Computed values

AlTi4C2S (space group No. 187); WC; V/N 13.0 Å3/atom
B3 ZnO; PBEsol+D3; V/N 11.7 Å3/atom [experimental value: ZnO (P63mc): volume 11.90 Å³/atom (293 K, diffraction)]
ZnS (space group No. 156), ε_biax = +2% in the (10-10) plane; PET-MAD-S 1.6 (machine-learned potential); V/N 20.1 Å3/atom [experimental value: unstrained ZnS (8-layer polytype, P63mc): volume 19.71 Å³/atom (diffraction)]
Ga3InP4 (space group No. 6), pressurized to 1.5 GPa; DFT-PBEsol; V/N 21.0 Å3/atom
B4PBiSb2 (space group No. 160); DFT-PBEsol; V/N 16.8 Å3/atom
Al3CoMn2 (space group No. 123); MACE-MPA-0 (machine-learned potential); V/N 12.7 Å3/atom
In3Co2Nb3 (space group No. 189); DFT-PBEsol; V/N 16.8 Å3/atom
InFrTe2 (space group No. 194); DFT-PBEsol; V/N 37.2 Å3/atom
Hg2Mg2SeTe3 (space group No. 115); DFT-PBEsol; V/N 32.5 Å3/atom
MgBeCd4Se2Te4 (space group C2); PET-OMAD-S+D3(BJ) (machine-learned potential); V/N 28.4 Å3/atom
BiRb2CsF6 (space group No. 146), ε_biax = +1% in the (0001) plane; hybrid DFT (HSE06); V/N 24.3 Å3/atom
Sn3HfS8 (space group No. 3); DFT-PBEsol; V/N 21.9 Å3/atom
BiSbO3 (space group No. 33), [100] axis strained uniaxially by -1.5%; DFT (r2SCAN); V/N 17.6 Å3/atom
Zn5CuIr2 (space group No. 139); vdW-DF-cx; V/N 13.1 Å3/atom
CuIn (space group No. 194); MACE-MPA-0 (machine-learned potential); V/N 19.4 Å3/atom
SrCuH3 (space group Cmc21), at 10 GPa; mBEEF; V/N 10.7 Å3/atom
W3S5Te (space group No. 8); GFN1-xTB (tight binding) (remark: doubtful: it relaxed to a cell whose proportions differ from the given one's by over 8%); V/N 17.5 Å3/atom
Zn3MgO4 (space group No. 65), [100] axis strained uniaxially by -0.8%; vdW-DF-cx; V/N 9.8 Å3/atom
Ru2YGeSi (space group No. 107), ε_biax = +3% in the (001) plane; PET-OMat-S (machine-learned potential); V/N 17.9 Å3/atom
GaMn2Ti (space group No. 225); OFR2 (remark: doubtful); V/N 12.7 Å3/atom
NiIrMo2 (space group No. 123); PET-OMat-S (machine-learned potential); V/N 14.1 Å3/atom
Co3Si (space group No. 221); SCAN; V/N 11.0 Å3/atom
TiMnRhGe (space group F-43m), -0.8% biaxial strain in the (001) plane; LAK; V/N 13.5 Å3/atom
Nb2ZrN (space group No. 129); DFT (LDA); V/N 14.8 Å3/atom